rMS-RPBEl predicts that cubic Hf3N4 (I-43d) has a computed band gap of 1.12 eV. Measurements on Hf3N4 (I-43d) find a band gap of 1.8 eV (cubic Th3P4 type, nearly direct; spectroscopy combined with theory, soft X-ray spectroscopy).
MS-B86bl predicts that Co₅Pd₄Ni (#156) has a computed band gap of 0.00 eV.
DFT (r2SCAN) gives RhNi2Pt2 (C2/m) a computed band gap of 0.00 eV.
hybrid DFT (HSE06) predicts that AuZn₂Pd (#123) has a computed band gap of 0.00 eV.
hybrid DFT (HSE06) gives Ba₂SrCdTe₄ (#10) a computed band gap of 1.57 eV.
hybrid DFT (HSE06) gives MgZr₃Ir₂NiIn₂ (#38) a computed band gap of 0.00 eV.
rVV10 predicts that alpha-O (C2/m) has a computed band gap of 1.17 eV.
mBJ gives t-elemental selenium (+1.5% shear strain between [11-20] and [0001]) (remark: doubtful: the result may owe much to the strain of another method's geometry) a computed band gap of 1.75 eV. Experiment gives unstrained Se (P3121) a band gap of 1.8 eV (298 K).
DFT-LDA predicts that VMo₃Au₂ (#1) (on the lattice of Nb3VAu2) has a computed band gap of 0.00 eV.
rVV10 gives C4H8N10O8 (P-1) (+3% biaxial strain in the (001) plane, other dimensions held) a computed band gap of 2.56 eV.
DFT (r2SCAN) gives Ag₂GeS₃ (#36) (-1.2% uniaxial strain along [010]) a computed band gap of 0.91 eV. Experimentally, unstrained Ag2GeS3 (Cmc21) has a band gap of 2.04 eV (powder, UV-vis diffuse reflectance).
DFT (PBEsol) gives T-yttrium orthoniobate (at 4 GPa) a computed band gap of 3.82 eV. When YNbO4 (C2/c) at ambient pressure is measured, the band gap is 4.1 eV.
DFT-LDA predicts that Fe₅Ir (#38) has a computed band gap of 0.00 eV.
HSEsol predicts that Sn₃PtS₃Se₅ (#156) has a computed band gap of 0.81 eV.
LAK predicts that Hf₃Zr₂N₅ (#12) has a computed band gap of 0.00 eV.
hybrid DFT (HSE06) gives Pd₅Cu₃ (#123) (+1.5% shear strain between [100] and [001]) a computed band gap of 0.00 eV.
HSE06@PBE gives Ge₂SeTe (#11) (+2.25% shear strain between [100] and [010]) (remark: doubtful: the k-points may have missed a band edge, or a crossing of bands) a computed band gap of 0.48 eV.
SCAN predicts that Mg₄Hg₃S₆Se (#160) has a computed band gap of 0.81 eV.
vdW-DF2 gives KNp₂Te₆ (#71) (+1% biaxial strain in the (001) plane) a computed band gap of 0.00 eV.
r2SCAN+D3(BJ)+SOC predicts that ScI3 (Cmcm) has a computed band gap of 1.62 eV.
DFT-LDA predicts that MgIrZn2O6 (R3) has a computed band gap of 0.00 eV.
r2SCAN+rVV10 gives Ti₄Te₅S₃ (#8) a computed band gap of 0.00 eV.
SOGGA11 predicts that Cd5S3SeTe (R3m) has a computed band gap of 0.00 eV.
DFT (PBEsol) predicts that Ba2InP2 (Cmc21) has a computed band gap of 0.00 eV.
hybrid DFT (HSE06) gives uranium diantimonide (USb₂) (#129) (+1.5% uniaxial strain along [110], other dimensions held) a computed band gap of 0.00 eV. Measurements on unstrained USb2 (P4/nmm) find a band gap of 0 eV (a metal, no gap).
evGW0@r2SCAN predicts that trilithium niobate (Li₃NbO₄) (#217) has a computed band gap of 6.63 eV.
DFT (r2SCAN) gives TiMoTaC₃ (#5) a computed band gap of 0.00 eV.
HSE06+D3(BJ) predicts that Ta₂HfS₂Se₄ (#156) has a computed band gap of 0.00 eV.
BEEF-vdW predicts that Pd₇Pb (#225) has a computed band gap of 0.00 eV.
hybrid DFT (HSE06) predicts that MgCd3STe3 (R3m) has a computed band gap of 1.35 eV.
DFT (r2SCAN) predicts that Y₃Pd₂Al₇ (#166) has a computed band gap of 0.00 eV.
DFT-LDA predicts that Mg₂Cd₂ZnTe₅ (#160) has a computed band gap of 0.00 eV.